DFT results

In the lab, Li2CuO2 (Immm) shows a formation enthalpy of -778.2 kJ/mol (powder, 298 K, oxide melt drop solution calorimetry). With PBE, we obtain for lithium cuprate [Immm] a formation energy per atom of -1.4 eV per atom. With vdW-DF-cx, we obtain for MnCoGe2 [C2/m] (remark: doubtful: it includes the strain energy of another functional's geometry) a formation energy per atom of -0.2 eV per atom. When ZrC (Fm-3m) is measured, the formation enthalpy is -188 kJ/mol (298 K). With PBEsol, we obtain for rock-salt ZrC [Fm-3m] a formation energy per atom of -0.9 eV per atom. Calculations on NbW2S3Se3 [Cm] with LDA (remark: doubtful: it includes the strain energy of another functional's geometry) yield a formation energy per atom of -0.9 eV per atom. Calculations on ZnTiAs2S8 [C2] with LDA (remark: doubtful: it includes the strain energy of another functional's geometry) yield a formation energy per atom of -0.5 eV per atom. Calculations on a two-dimensional structure of ordered W0.5Mo0.5STe [Pm] (1-layer) with optB88-vdW (remark: doubtful: it includes the strain energy of another functional's geometry) yield a formation energy per atom of -0.4 eV per atom. With MACE-MPA-0+D3(BJ) (machine-learned potential), we obtain for rhombohedral LaGaO3 [R-3c] a formation energy per atom of -2.9 eV per atom. Calculations on Cd3F2Br3Cl [Fmm2] with PBEsol+D3(BJ) (remark: doubtful: it relaxed to a cell whose proportions differ from the given one's by over 8%) yield a formation energy per atom of -1.3 eV per atom. Calculations on CaMg7O2F12 [Pm] with LDA (remark: doubtful: the cell isn't fully relaxed) yield a formation energy per atom of -3.5 eV per atom. With PBE, we obtain for Mg6Se2STe3 [P-62m] a formation energy per atom of -1.0 eV per atom. Calculations on KPb2 [Fd-3m] with r²SCAN+rVV10 (remark: doubtful: it includes the strain energy of another functional's geometry) yield a formation energy per atom of -0.2 eV per atom. Experimentally, GaPO4 (trigonal, P3121) has a formation enthalpy of -1413 kJ/mol. Calculations on gallium orthophosphate [I-4] with WC (remark: doubtful: it includes the strain energy of another functional's geometry) yield a formation energy per atom of -2.0 eV per atom. Calculations on ordered ZnTe0.5S0.25Se0.25 [Amm2] with PBEsol yield a formation energy per atom of -0.5 eV per atom. Calculations on Au2Cu2InSn [I4mm] with PET-MAD-S 1.6 (machine-learned potential) yield a formation energy per atom of -0.1 eV per atom. Calculations on In3Ga3SbAs5 [Cm] with PBEsol yield a formation energy per atom of -0.2 eV per atom. With r2SCAN, we obtain for SnSi3 [R3m] (remark: doubtful: it includes the strain energy of another functional's geometry) a formation energy per atom of 0.1 eV per atom. Calculations on Cu2Ag4GaSn [Amm2] with optB86b-vdW (remark: doubtful: it includes the strain energy of another functional's geometry) yield a formation energy per atom of 0.0 eV per atom. Calculations on Cs2CdHgCl6 [Fm-3m] with r2SCAN (remark: doubtful: it includes the strain energy of another functional's geometry) yield a formation energy per atom of -1.6 eV per atom. With PBEsol, we obtain for GaAl2PAs2 [P3m1] a formation energy per atom of -0.4 eV per atom. With PET-MAD-S 1.6 (machine-learned potential), we obtain for Pd3Zn [P63/mmc] a formation energy per atom of -0.3 eV per atom. With LDA, we obtain for ordered NbW0.5Mo0.5S4 [Pmm2] (remark: doubtful: it includes the strain energy of another functional's geometry) a formation energy per atom of -1.1 eV per atom. With SevenNet-0 (machine-learned potential), we obtain for 2H-vanadium disulfide (remark: doubtful: it includes the strain energy of another functional's geometry) a formation energy per atom of -0.8 eV per atom. Calculations on Zn5HgS4Se2 [Cm] with PBEsol yield a formation energy per atom of -0.7 eV per atom. Calculations on HfZrTiS6 [R3] with PET-MAD-S 1.6+D3(BJ) (machine-learned potential) yield a formation energy per atom of -1.8 eV per atom.